hybrid DFT (HSE06) predicts that orthorhombic ordered Sn₀.₅Ge₀.₅O₂ in Pmmm (uniaxial strain ∥ [100]: +4.5%) has a lattice parameter a of 3.168 angstrom, a b-axis lattice constant of 6.390 angstrom, a unit cell dimension c of 6.425 angstrom, a ρ of 6.519 g/cc, a nearest-neighbor distance averaged over all atoms of 1.943 angstrom and a minimum first-shell coordination distance d_min of Sn of 1.962 angstrom.
rVV10 predicts that ZrSnS2Te2 in P3m1 (-0.75% uniaxial strain along [11-20]) has a lattice parameter a of 3.912 angstrom, a unit cell dimension c of 12.72 angstrom, a ρ of 5.237 g/cc, a nearest-neighbor distance averaged over all atoms of 2.739 angstrom, a minimum first-shell coordination distance d_min of Sn of 2.673 angstrom and a longest center-to-vertex distance in the Sn coordination polyhedron of 2.975 angstrom.
DFT (r2SCAN) predicts that tetragonal Si₂CGe in P4̄m2 has a lattice parameter a of 3.454 angstrom, a unit cell dimension c of 5.053 angstrom, a ρ of 3.879 g/cc, a nearest-neighbor distance averaged over all atoms of 2.075 angstrom, a minimum first-shell coordination distance d_min of Si of 2.000 angstrom and a longest center-to-vertex distance in the Si coordination polyhedron of 2.000 angstrom.
DFT (r2SCAN) predicts that hexagonal YAlCO in P6₃mc has a lattice parameter a of 3.440 angstrom, a unit cell dimension c of 10.45 angstrom, a ρ of 4.465 g/cc and a nearest-neighbor distance averaged over all atoms of 1.998 angstrom.
DFT (r2SCAN) predicts that monoclinic iridium tin telluride IrSnTe in P2₁/c ((001) in-plane biaxial strain of -1.5%) has a lattice parameter a of 6.601 angstrom, a b-axis lattice constant of 6.507 angstrom, a unit cell dimension c of 6.780 angstrom, a ρ of 10.93 g/cc, a nearest-neighbor distance averaged over all atoms of 2.616 angstrom and a minimum first-shell coordination distance d_min of Te of 2.595 angstrom.
DFT (r2SCAN) gives MoSi2-type OsAl₂ a lattice parameter a of 3.156 angstrom, a unit cell dimension c of 8.304 angstrom, a ρ of 9.806 g/cc and a nearest-neighbor distance averaged over all atoms of 2.603 angstrom. As measured, it has a = 3.162, c = 8.302 Å.
DFT (r2SCAN) gives tetragonal cesium beryllium phosphide CsBe₄P₃ in P4/mmm a lattice parameter a of 3.679 angstrom, a unit cell dimension c of 10.11 angstrom, a ρ of 3.179 g/cc, a nearest-neighbor distance averaged over all atoms of 2.363 angstrom, a minimum first-shell coordination distance d_min of Be of 2.162 angstrom and a longest center-to-vertex distance in the Be coordination polyhedron of 2.801 angstrom.
r²SCAN+rVV10 predicts that rhombohedral molybdenum titanium telluride Mo₂TiTe₆ in R3̄ has a lattice parameter a of 6.227 angstrom, a unit cell dimension c of 21.12 angstrom, a ρ of 7.061 g/cc, a nearest-neighbor distance averaged over all atoms of 2.733 angstrom and an average distance between Mo and its 6 nearest neighbours of 2.745 angstrom.
hybrid DFT (HSE06) gives monoclinic yttrium lutetium oxide YLu₃O₈ in Cm a lattice parameter a of 13.33 angstrom, a b-axis lattice constant of 3.614 angstrom, a unit cell dimension c of 6.776 angstrom, a ρ of 8.306 g/cc, a nearest-neighbor distance averaged over all atoms of 1.959 angstrom and a ∠(a, c) of the conventional cell of 114.6 deg.
hybrid DFT (HSE06) predicts that Ga4PAs2Sb in I-4 has a lattice parameter a of 5.742 angstrom, a unit cell dimension c of 11.47 angstrom, a ρ of 5.105 g/cc, a nearest-neighbor distance averaged over all atoms of 2.445 angstrom, a minimum first-shell coordination distance d_min of As of 2.454 angstrom and a longest center-to-vertex distance in the As coordination polyhedron of 2.490 angstrom.
DFT (r2SCAN) gives fergusonite yttrium niobate in C2/c a lattice parameter a of 7.083 angstrom, a b-axis lattice constant of 10.98 angstrom, a unit cell dimension c of 5.093 angstrom, a ρ of 5.527 g/cc, a nearest-neighbor distance averaged over all atoms of 1.952 angstrom and a ∠(a, c) of the conventional cell of 131.8 deg. Experimentally, it has a = 7.645, b = 10.999, c = 5.317 Å (structure refinement by Weitzel & Schröcke, on the paper's own axes) and a density of 5.52 g/cm³.
r²SCAN+D3(BJ) predicts that alpha-Bi2SeO5 in Aem2 has a lattice parameter a of 11.36 angstrom, a b-axis lattice constant of 16.27 angstrom, a unit cell dimension c of 5.480 angstrom, a ρ of 7.567 g/cc, a nearest-neighbor distance averaged over all atoms of 1.928 angstrom and a minimum first-shell coordination distance d_min of O of 1.696 angstrom. As measured, it has a = 11.425, b = 16.244, c = 5.487 Å (293 K, diffraction, on the paper's own axes).
DFT (r2SCAN) predicts that GaAlAsSb in R3m has a lattice parameter a of 4.197 angstrom, a unit cell dimension c of 20.55 angstrom, a ρ of 4.662 g/cc, a nearest-neighbor distance averaged over all atoms of 2.518 angstrom, a minimum first-shell coordination distance d_min of Al of 2.458 angstrom and a longest center-to-vertex distance in the Al coordination polyhedron of 2.613 angstrom.
DFT (r2SCAN) gives orthorhombic mercury selenide in Cmc2₁ a lattice parameter a of 4.374 angstrom, a b-axis lattice constant of 7.569 angstrom, a unit cell dimension c of 7.150 angstrom, a ρ of 7.846 g/cc, a nearest-neighbor distance averaged over all atoms of 2.676 angstrom and an average distance between Hg and its 4 nearest neighbours of 2.678 angstrom. Experiment gives HgSe (sphalerite, F-43m) a density of 8.25 g/cm³.
DFT (r2SCAN) gives tetragonal intermetallic Ag₂Zn in I4/mmm ((100) in-plane biaxial strain of +1.2%) a lattice parameter a of 2.876 angstrom, a unit cell dimension c of 11.78 angstrom, a ρ of 9.584 g/cc, a nearest-neighbor distance averaged over all atoms of 2.746 angstrom, a minimum first-shell coordination distance d_min of Zn of 2.746 angstrom and a longest center-to-vertex distance in the Zn coordination polyhedron of 2.876 angstrom.
DFT (PBEsol) gives 1T-palladium diselenide in P3̄m1 a lattice parameter a of 3.749 angstrom, a unit cell dimension c of 4.722 angstrom, a ρ of 7.636 g/cc, a nearest-neighbor distance averaged over all atoms of 2.515 angstrom, a minimum first-shell coordination distance d_min of Pd of 2.515 angstrom and a longest center-to-vertex distance in the Pd coordination polyhedron of 2.515 angstrom. As measured, PdSe2 (distorted pyrite-type orthorhombic, Pbca) has a density of 6.77 g/cm³.
DFT (r2SCAN) gives Co2ZrGe2 in I4/mmm a lattice parameter a of 3.794 angstrom, a unit cell dimension c of 9.983 angstrom, a ρ of 8.191 g/cc, a nearest-neighbor distance averaged over all atoms of 2.418 angstrom, a minimum first-shell coordination distance d_min of Zr of 2.947 angstrom and a longest center-to-vertex distance in the Zr coordination polyhedron of 3.135 angstrom.
DFT (r2SCAN) predicts that Cd6S5Se in P31m has a lattice parameter a of 7.262 angstrom, a unit cell dimension c of 6.817 angstrom, a ρ of 4.874 g/cc and a nearest-neighbor distance averaged over all atoms of 2.553 angstrom.
DFT (r2SCAN) gives FrRhF6 in R-3 (remark: doubtful: two programs disagree under PBEsol) a lattice parameter a of 7.923 angstrom and a unit cell dimension c of 8.094 angstrom.
DFT (r2SCAN) predicts that B4 magnesium selenide has a lattice parameter a of 4.216 angstrom, a unit cell dimension c of 6.805 angstrom, a ρ of 3.274 g/cc, a nearest-neighbor distance averaged over all atoms of 2.570 angstrom and an average distance between Mg and its 4 nearest neighbours of 2.572 angstrom. Measurements on it find a = 4.145, c = 6.723 Å (hexagonal). Measurements on MgSe (rock salt, Fm-3m) find a density of 4.2 g/cm³.
DFT (r2SCAN) predicts that monoclinic Ti₆C₃N₂ in C2/m has a lattice parameter a of 5.277 angstrom, a b-axis lattice constant of 9.106 angstrom, a unit cell dimension c of 5.238 angstrom, a ρ of 4.921 g/cc, a nearest-neighbor distance averaged over all atoms of 2.058 angstrom and a ∠(a, c) of the conventional cell of 109.6 deg.
DFT (r2SCAN) predicts that tetragonal yttrium titanium niobium germanide Y₂TiNbGe₂ in P4̄m2 has a lattice parameter a of 4.021 angstrom, a unit cell dimension c of 7.815 angstrom, a ρ of 6.095 g/cc and a nearest-neighbor distance averaged over all atoms of 2.829 angstrom.
DFT (r2SCAN) predicts that orthorhombic intermetallic AgAl in Amm2 has a lattice parameter a of 2.910 angstrom, a b-axis lattice constant of 11.13 angstrom, a unit cell dimension c of 6.611 angstrom, a ρ of 6.274 g/cc and a nearest-neighbor distance averaged over all atoms of 2.645 angstrom.
hybrid DFT (HSE06) predicts that trigonal BaSbAsO₆ in P312 (at a pressure of 8 GPa) has a lattice parameter a of 5.040 angstrom, a unit cell dimension c of 5.582 angstrom, a ρ of 5.815 g/cc, a nearest-neighbor distance averaged over all atoms of 1.926 angstrom, a minimum first-shell coordination distance d_min of O of 1.824 angstrom and a longest center-to-vertex distance in the O coordination polyhedron of 1.962 angstrom.